Q: What does PBEsol give for La2NiS (001) (Cmcm) (6.2-Å-thick slab)?
A: The mean distance to the nearest neighbour is 2.678 Å, the distance between the film's outermost nuclei is 4.224 Å and the shortest distance between two atoms is 2.345 Å.

Task: estimate the r2SCAN result for a substitutional Ni impurity at the In site (NiIn) in TlSe-type InGaTe2 (1 out of 8).
Answer: theoretical widest gap near the Fermi level 0.280 eV and theoretical gap between filled and empty levels 0.280 eV

Q: What does PBEsol give for the (001) surface of rock-salt GaP (Fm-3m) (5.1 Å film)?
A: The surface energy is 0.51 J/m².
Experimentally, GaP (F-43m) has a surface energy of 2.6 J/m² (single crystal, (100) face, indentation bend fracture).

Task: estimate the BEEF-vdW result for neutral Ga on the In site (GaIn) (site 1 of 5) in In5Ga2PSb6 (Cm) (42-atom supercell, referenced to the pure elements) (remark: doubtful: it includes the strain energy of another functional's geometry).
Answer: formation energy -0.38 eV

Q: What does HSE06 give for SrBa2PbTe4 (P2/m)?
A: The theoretical band gap is 2.65 eV.

Q: What does r2SCAN give for a neutral vacancy on the S sublattice (VS) in plutonium(III) oxysulfide (Pu2O2S) (P-3m1) (30-atom supercell, referenced to the pure elements) (remark: doubtful: it includes the strain energy of another functional's geometry)?
A: The formation energy is 4.24 eV.

Task: estimate the GAM result for P substituting for As (site 1 of 3) in Ba2AuCu3As4 (C222) (1 in 12) (remark: doubtful: it includes the strain energy of another functional's geometry).
Answer: substitution energy 0.28 eV

Q: What does r2SCAN+D3(BJ) give for a neutral S vacancy (site 2 of 5) in Ti2Pt3S5Se5 (P3m1) (45-atom cell)?
A: The mean outward shift of the defect site's first shell of neighbours is -0.009 Å and the largest shift of a host atom is 0.101 Å.

Task: estimate the BEEF-vdW result for an atomically thin sheet of Hf3SnSe6Te2 (Cm) (1 monolayer) (remark: doubtful).
Answer: work function 5.60 eV

Q: What does HSE12 give for the (010) surface of MgCdSSe (Pm) (6.2 Å film)?
A: The ionization energy is 6.75 eV.

Task: estimate the HSE06 result for a neutral vacancy on the Ge sublattice (VGe) in Cu2ZnGeS2Te2 (Fmm2) (32-atom supercell).
Answer: density of states within about 0.4 eV of the Fermi level 0.273 states/eV per atom

Task: estimate the HSE06 result for neutral Zn on the Cd site (ZnCd) (next to 4 Se) in CdZnSSe (P3m1) (48-atom supercell).
Answer: mean outward shift of the defect site's first shell of neighbours -0.146 Å and largest shift of a host atom 0.177 Å

Q: What does PET-MAD-S 1.6 (machine-learned potential) give for the (010) surface of Cs2PbSbH (P21/m) (7.0 Å film)?
A: The surface energy is 0.28 J/m².

Q: What does r2SCAN give for orthorhombic TiNiSi (Pnma)?
A: The density of states within about 0.4 eV of the Fermi level is 0.475 states/eV per atom.

Q: What does r2SCAN+SOC give for a substitutional N impurity at the C site (NC) in LuB2C (Pbam) (1 out of 8) (remark: doubtful: it includes the strain energy of another functional's geometry)?
A: The substitution energy is -0.55 eV.

Q: What does r2SCAN give for the (10-10) surface of La3PdGa3Ge2 (P-62m) (18.8 Å film)?
A: The density of states within about 0.2 eV of the Fermi level is 0.457 states/eV per atom.

Task: estimate the LDA result for the (11-20) surface of Au2SbTe (R-3m) (8.1 Å film).
Answer: work function 4.84 eV

Q: What does HSE03 give for K2Zn2ScInCl12 (C2)?
A: The theoretical band gap is 5.10 eV.

Q: What does MS-PBEl give for a neutral vacancy on the P sublattice (VP) in Zr4GeP2 (P21/m) (28-atom supercell, referenced to the pure elements) (remark: doubtful: it includes the strain energy of another functional's geometry)?
A: The formation energy is 3.50 eV.

Task: estimate the PBEsol result for Mg2Zn4S5Te (P3).
Answer: theoretical widest gap near the Fermi level 2.227 eV and theoretical gap between filled and empty levels 2.227 eV

Q: What does PBEsol give for a neutral vacancy on the Cr sublattice (VCr) in Ta3CrAl2C2 (P3m1) (32-atom supercell, referenced to the pure elements)?
A: The formation energy is 2.16 eV.

Q: What does r2SCAN give for the (111) facet of tricopper silicide (Cu3Si) (Pm-3m) (6.2-Å-thick slab)?
A: The mean distance to the nearest neighbour is 2.534 Å, the distance between the film's outermost nuclei is 4.243 Å and the shortest distance between two atoms is 2.525 Å.

Q: What does r2SCAN+rVV10 give for Nb6MnRh (Pm-3)?
A: The density of states within about 0.4 eV of the Fermi level is 0.835 states/eV per atom.

Task: estimate the r2SCAN result for LaCuS2 (11-20) (P3m1) (8.1-Å-thick slab).
Answer: ionization energy 4.06 eV

Task: estimate the HSE06 result for a substitutional N impurity at the O site (NO) in Cs4RbCuO2Se (P4/mmm) (1 out of 8) (remark: doubtful).
Answer: theoretical widest gap near the Fermi level 1.273 eV and theoretical gap between filled and empty levels 1.273 eV

Task: estimate the r2SCAN result for bialkali antimonide CsK2Sb (110) (9.1-Å-thick slab).
Answer: ionization energy 2.66 eV
Measurements on CsK2Sb (Fm-3m) find an ionisation energy of 2.1 eV (film).

Q: What does WC give for Mg4Sc5Au (P4/mmm)?
A: The density of states within about 0.4 eV of the Fermi level is 1.078 states/eV per atom.

Q: What does HSE06 give for CaPd4P2 (001) (P42/mnm) (5.5-Å-thick slab) (remark: doubtful: it includes the strain energy of another functional's geometry)?
A: The surface energy is 1.19 J/m².

Task: estimate the WC result for a neutral Si-on-Au antisite in BaAu2SiSe4 (I222) (32-atom cell).
Answer: net spin moment of the cell 1 μB and largest spin moment on one atom 0.316 μB

Task: estimate the optB86b-vdW result for Hf2VPt (110) (P4/mmm) (9.2-Å-thick slab) (remark: doubtful: it includes the strain energy of another functional's geometry).
Answer: surface energy 2.19 J/m²

Task: estimate the HISS result for the (101) facet of chromium monosilicide (CrSi) (P4/nmm) (10.3-Å-thick slab).
Answer: density of states within about 0.2 eV of the Fermi level 0.307 states/eV per atom

Q: What does SevenNet-0 (machine-learned potential) give for a substitutional F impurity at the N site (FN) (site 6 of 6) in Hf4Zr3CN6 (Cm) (1 out of 18)?
A: The substitution energy is 0.20 eV.